Computed values

Crystal  Space group  System  Functional  Result  experiment
SnW2MoS8  Pmm2  As substituting for S (next to 1 Mo and 2 W), 1 in 16  rev-vdW-DF2  density of states within about 0.4 eV of the Fermi level 0.341 states/eV per atom  -
orthorhombic Eu₂MgZnAl₆  No. 21  -  PET-OMat-S (machine-learned potential)  bulk modulus 53 GPa  -
orthorhombic Zr₃TiN₄  No. 65  neutral Zr vacancy (site 1 of 2), supercell size: 32 atoms  DFT-LDA  density of states within about 0.4 eV of the Fermi level 0.335 states/eV per atom  -
tetragonal Y₄SnBi₂  No. 122  -  r2SCAN meta-GGA  lattice constant a 9.324 Å; lattice constant c 9.406 Å  -
B8 MgTe  -  Y at the Mg position, 1-in-18 replacement  HSE06 hybrid DFT  calculated widest gap near the Fermi level 1.440 eV; calculated gap between filled and empty levels 0.000 eV  undoped MgTe (phase not stated): band gap 3.6 eV
orthorhombic LiO(001) slab  No. 62  12.3 Å slab  HSE12s  calculated band gap 4.27 eV  bulk LiO (P63/mmc): optical gap 3.0 eV (powder, 295 K, UV/Vis diffuse reflectance)
monoclinic Ba₂Cu₂BiS₅(010) slab  No. 12  8.1 Å slab  optB88-vdW  density of states within about 0.2 eV of the Fermi level 0.495 states/eV per atom  -
tetragonal Fe₂Si(110) slab  No. 123  7.8 Å slab  DFT (PBEsol)  work function 5.00 eV  -